| Crystal | Space group | Case | observed | Functional | Remark | Result |
|---|---|---|---|---|---|---|
| amorphous Ga2O3 | - | O atom (bonded to 3 Ga; 3.40 Å from the defect) at an O vacancy holding one H (charge +1; as H on metal; the missing O was bonded to 3 Ga; nearest metals Ga at 1.9 Å, Ga at 2.2 Å, Ga at 2.3 Å, Ga at 3.3 Å and Ga at 3.7 Å) | - | r2SCAN | such values missed their lab check; a learned potential made the glass | ¹⁷O quadrupole coupling constant (C_Q) 4.85 MHz; η (EFG) 0.42 |
| Si(OEt)4 adsorbed on a free sheet of graphene | - | coverage 0.77 per nm², intact | - | rev-vdW-DF2//r2SCAN+rVV10 | not checked against measurements | E_ads (negative for stable adsorption) -0.71 eV |
| an isolated pair of neutral C and Te atoms | - | lowest electronic state found, head-on collision, by centre-of-mass energy | - | scalar-relativistic LDA | not checked against measurements | turning-point distance for a collision energy of 1000 eV 0.4326 angstrom; turning-point distance for a collision energy of 3000 eV 0.2742 angstrom |
| Cl_Si substitutional defect at the coincidence-site interface of tetragonal-phase WSi2(110) and Ti-terminated TiN(111) | - | one solute atom per 0.71 nm², matched at 4:9 surface cells, rotated by 0.2°, TiN strained by 1.2% and 0.4% | - | PBEsol | the same calculation in r2SCAN missed its lab check; an idealized interface, with no sites tried inside the TiN; the conductor would break within itself first | Rice-Wang change in work of separation per solute atom, solute on the TiN fracture surface (negative if embrittling) -4.33 eV |
| C54 TiSi2 | Fddd | - | formation enthalpy -171 kJ/mol (solute-solvent drop calorimetry) | r2SCAN+rVV10//rev-vdW-DF2 in VASP | - | E_form -0.55 eV atom⁻¹ |
| methyl-functionalized amorphous SiO2 (model of SiOCH) with 2.8 Si-CH3/nm² and 1.4 OH/nm² | - | reaction O-H* + CoCp2 → O-Co(C5H5)* + CpH (CoCp2 = bis(cyclopentadienyl)cobalt) at a full inhibitor layer of bis(dimethylamino)dimethylsilane (bound by SiMe2(NMe2)2 + H* → SiC4H12N* + C2H7N; 0.7 per nm²), 1.45 nm² cell, gas at 10 Pa | - | transition-state theory on rev-vdW-DF2//r2SCAN+rVV10 | not checked against measurements; from a constrained structure, not a true saddle; one patch of a glass that a learned potential made; the slab may have a lower form; with estimated vibrations | log10 of the net rate per site in s⁻¹ at 150 °C, ignoring competing reactions -15.2; log10 of the net rate per site in s⁻¹ at 250 °C, ignoring competing reactions -12.3; log10 of the net rate per site in s⁻¹ at 350 °C, ignoring competing reactions -10.4 |
| InGaZnO4 in a low-density amorphous state at 5.24 g/cm³ | - | Ga atom (neighbours O at 1.81, 1.83, 1.87 and 1.87 Å; nearest metal Ga at 3.04 Å), defect-free, quenched sample 5 | - | r2SCAN | not checked against measurements; a learned potential made the glass | initial-state contribution to the Ga 1s binding energy shift from the average over Ga atoms in the defect-free film 0.18 eV |
| gas-phase ligand-exchange reaction Co(CH2CHCH2)(CO)3 + SiH3N(CH3)2 → Co(N(CH3)2)(CO)3 + SiH3CH2CHCH2 | - | - | - | PW6B95-D3(BJ)//ωB97X-D3(BJ) | not checked against measurements | transition-state enthalpy relative to the separated reactants at 298 K for the triplet pathway 169.1 kJ/mol |